Computed values

cubic double perovskite Cs2NaBiI6, (111) in-plane biaxial strain of +1.5%; DFT (r2SCAN); calculated band-gap energy: 2.50 eV
NaLiTaNbO6 (space group R3), +1.2% biaxial strain in the (0001) plane; GLLB-SC; calculated band-gap energy: 5.55 eV
YGa2InN4 (space group I-4m2); HSE03; calculated band-gap energy: 1.12 eV
GeSSe, 2D slab, -3% in-plane biaxial strain; hybrid DFT (HSE06) (remark: doubtful: the result may owe much to the strain of another method's geometry); calculated band-gap energy: 0.27 eV
TiPtSi (space group F-43m, cubic); GW (G0W0 from PBE); calculated band-gap energy: 1.29 eV
CaOsO2Te (space group P4/mmm, tetragonal); DFT (PBE); calculated band-gap energy: 0.00 eV
Pb3GeSSe2Te, 2D slab, ε = +1.5% along the shortest lattice translation, zero transverse strain; HSEsol; calculated band-gap energy: 1.50 eV
GaAl5P6 (space group Cm), +2% biaxial strain in the (100) plane; PBE0@PBE; calculated band-gap energy: 2.66 eV
PbSi4C5 (space group P3m1, trigonal); PBE0; calculated band-gap energy: 1.55 eV
Ga6AlInP8 (space group Pm), +1.6% uniaxial strain along [010], other dimensions held; HSE06@PBE; calculated band-gap energy: 2.00 eV
InAlN2 (space group Pmn21, orthorhombic); GW (G0W0 from PBE); calculated band-gap energy: 2.04 eV [expt.: Al0.5In0.5N (alloy, wurtzite, P63mc): optical gap 2.56 eV (film, sputtered on sapphire, degenerate n-type 10^20-10^21 cm-3, Burstein-Moss shifted)]
Ba2SbNbS6 (space group P-3m1), on the lattice of Ba2SbNbSe6; hybrid DFT (HSE06); calculated band-gap energy: 0.86 eV
LiBS2 (space group R3m, rhombohedral); mBJ; calculated band-gap energy: 1.70 eV
NiAu (space group P-6m2, hexagonal); LAK; calculated band-gap energy: 0.00 eV
Li2BiNbO6 (space group R-3, rhombohedral); DFT (r2SCAN); calculated band-gap energy: 1.50 eV
HgZnTe2 (space group R-3m, rhombohedral); vdW-DF-cx; calculated band-gap energy: 0.00 eV
scheelite-type AgReO4, (100) in-plane biaxial strain of +2.4%; GLLB-SC; calculated band-gap energy: 3.85 eV
Ru2Si (space group Pnma, orthorhombic), lattice fixed to that of Ni2Si; DFT (r2SCAN); calculated band-gap energy: 0.00 eV
Hf2TiNbN4 (space group R3m, rhombohedral), under biaxial strain of +2% in the (0001) plane, other dimensions fixed; DFT (PBEsol); calculated band-gap energy: 0.00 eV
Mo2Se3Te (space group P3m1, trigonal); HSE06@PBE; calculated band-gap energy: 1.00 eV [expt.: Mo2Se3Te (alloy, P63/mmc): optical gap 1.42 eV (1 layer, photoluminescence peak)]
BaIn2Al2 (space group Imm2, orthorhombic); PBE+D3; calculated band-gap energy: 0.00 eV
Ba2ZrTiO6 (space group P4/mmm, tetragonal), -1.2% strain applied along the [110] axis; hybrid DFT (HSE06); calculated band-gap energy: 3.19 eV [expt.: unstrained Ba2ZrTiO6 (alloy, Pm-3m): band gap 3.3 eV (diffuse reflectance)]
GeSiO4 (space group Cmmm), +1.6% biaxial strain in the (001) plane; HSE06@PBE; calculated band-gap energy: 4.44 eV
W4SSe7 (space group P3m1, trigonal); GFN1-xTB (tight binding); calculated band-gap energy: 1.14 eV
ScYAlN3 (space group P3m1, trigonal); DFT (PBE); calculated band-gap energy: 2.06 eV
HfWTi2Si4 (space group Pm, monoclinic); rSCAN; calculated band-gap energy: 0.00 eV
KCo2Mg9 (space group P6/mmm, hexagonal); optB88-vdW; calculated band-gap energy: 0.00 eV
La2BiAlO6 (space group Fm-3m, cubic); DFT (r2SCAN); calculated band-gap energy: 1.15 eV
KMgSb (space group P4/nmm); HSE06@PBE; calculated band-gap energy: 1.86 eV
WMo3Te8 (space group Pm, monoclinic); r2SCAN+rVV10; calculated band-gap energy: 0.00 eV
Hf3Ti2N5 (space group Immm, orthorhombic); MS2; calculated band-gap energy: 0.00 eV
Na2O (space group Pn-3m, cubic); PBE+D3; calculated band-gap energy: 0.66 eV